orthorhombic NbCuNi<sub>6</sub> in Cmmm, orthorhombic
functional: GGA-PBEsol
cell volume per atom: 11.3 Å³/atom

orthorhombic Cs<sub>3</sub>Ta<sub>2</sub>NbO<sub>9</sub> in Cmmm, orthorhombic
functional: r²SCAN
cell volume per atom: 13.9 Å³/atom

orthorhombic ThSF<sub>2</sub> in Pmmn, orthorhombic
functional: MS0
cell volume per atom: 16.1 Å³/atom

monoclinic Si<sub>3</sub>C in C2/m, monoclinic, +1.5% (001) biaxial strain
functional: Tersoff (force field)
cell volume per atom: 14.7 Å³/atom

monoclinic Sr<sub>2</sub>WO<sub>5</sub> in C2/c, monoclinic, -2.4% (001) biaxial strain
functional: GGA-PBEsol
cell volume per atom: 14.0 Å³/atom

rhombohedral Nb<sub>3</sub>SeS<sub>5</sub> in R3, rhombohedral
functional: optPBE-vdW
cell volume per atom: 20.6 Å³/atom

monoclinic CdZn<sub>2</sub>HgSeTe<sub>3</sub> in Cm, monoclinic, +1% (001) biaxial strain
functional: r²SCAN
cell volume per atom: 30.5 Å³/atom

hexagonal CaZnSn in P6<sub>3</sub>mc, hexagonal, P = 1 GPa
functional: PET-MAD-S 1.6 (machine-learned potential)
cell volume per atom: 23.2 Å³/atom
observed: CaZnSn (P63mc) at ambient pressure: volume = 23.86 Å³/atom (diffraction)